## In₃Cu₈Ag (R3m)
PET-OMat-S (machine-learned potential) results
V/N: 14.8 Å³ per atom

## Sc2C (P-3m1), at 8 GPa
HISS results
V/N: 16.6 Å³ per atom

## Cu₁₁Co (C2/m)
PBEsol results
V/N: 11.2 Å³ per atom

## Ru₃NbTa₂ (P4/mmm)
PET-OMAD-S (machine-learned potential) results
V/N: 15.6 Å³ per atom

## C4H9PO4Se (Pc)
HSE06+D3 results
V/N: 11.3 Å³ per atom

## MoB-type WB, +4.5% strain applied along the [100] axis
TM results
V/N: 10.5 Å³ per atom
experiment: unstrained WB (I41/amd): volume 10.27 Å³/atom (diffraction)

## AuCl₃ (P2₁/c), pressurized to 4 GPa
rev-vdW-DF2 results
V/N: 21.9 Å³ per atom
experiment: AuCl3 (P21/c) at ambient pressure: volume 26.81 Å³/atom (diffraction)

## NbZr₂ScC₄ (Cmmm)
r²SCAN results
V/N: 12.4 Å³ per atom

## perovskite NiLaO₃ (R3̄c), +2.4% strain applied along the [11̄00] axis
r²SCAN results
V/N: 11.2 Å³ per atom
experiment: unstrained NiLaO3 (R-3c): volume 11.25 Å³/atom (diffraction)

## NiCo₅Ir (Cmcm)
PBEsol results
V/N: 11.0 Å³ per atom

## CoFeHf₂ (P4/mmm)
MACE-MPA-0 (machine-learned potential) results
V/N: 15.4 Å³ per atom

## B3 BeSe, (111) biaxial strain, ε = -3%
PBEsol results
V/N: 16.1 Å³ per atom

## GaRe₂C (P6₃/mmc), pressurized to 5 GPa
r²SCAN results
V/N: 12.3 Å³ per atom

## CrMo₁₁ (Cmmm)
r²SCAN results
V/N: 15.4 Å³ per atom

## Co₄NbB₂ (Cmmm), FM
PBEsol results
V/N: 9.6 Å³ per atom

## Cd₆S₅Se (R3m)
PBEsol results
V/N: 25.4 Å³ per atom

## 3R-NbS₂, pressurized to 2 GPa
rev-vdW-DF2 results
V/N: 18.4 Å³ per atom

## In₃Co₂Mn (P4/mmm)
HSEsol results
remark: doubtful
V/N: 16.9 Å³ per atom

## SnU (I4₁/amd)
MACE-MPA-0 (machine-learned potential) results
V/N: 24.7 Å³ per atom

## Li6PS5Cl (F-43m)
LDA results
V/N: 19.4 Å³ per atom

## Ga₄Co₃Pt (R3), FM
PBEsol results
V/N: 12.7 Å³ per atom

## PtWGe (Pnma)
PBEsol results
V/N: 15.0 Å³ per atom

## VTaHf₅C₃ (P3m1), pressurized to 3 GPa
r²SCAN results
V/N: 15.7 Å³ per atom

## Ni₂Pd₂TiZr₂As₄ (Pm), (001) biaxial strain, ε = -3%
PBEsol results
V/N: 15.7 Å³ per atom

## MnPb₄Se₂Te₃ (I4mm), (001) biaxial strain, ε = -2.4%
MACE-MPA-0 (machine-learned potential) results
remark: not the ground state
V/N: 30.3 Å³ per atom

## Sn₂TiIn₃O₆ (C2/m), 67% unlike-species pairs, C2/m ordering
MACE-MPA-0 (machine-learned potential) results
V/N: 16.1 Å³ per atom

## Co₂Pt₃Mo (P6̄m2)
r²SCAN results
V/N: 14.1 Å³ per atom

## Zn₂CuMgSe₄ (I4̄2m), -1% strain applied along the [100] axis
PET-OMat-S (machine-learned potential) results
V/N: 23.7 Å³ per atom

## TaAs₂ (C2/m), +3% strain applied along the [010] axis
SOGGA results
V/N: 17.8 Å³ per atom

## CuIrO₃ (C2/m)
r²SCAN results
V/N: 11.3 Å³ per atom

## NiKO₆I (P312)
PET-OMAD-S (machine-learned potential) results
V/N: 14.7 Å³ per atom

## chalcopyrite CdGeP₂ (I4̄2d), (001) biaxial strain, ε = +3%
HSE06 results
V/N: 23.0 Å³ per atom
experiment: unstrained CdGeP2 (I-42d): volume 22.15 Å³/atom (diffraction)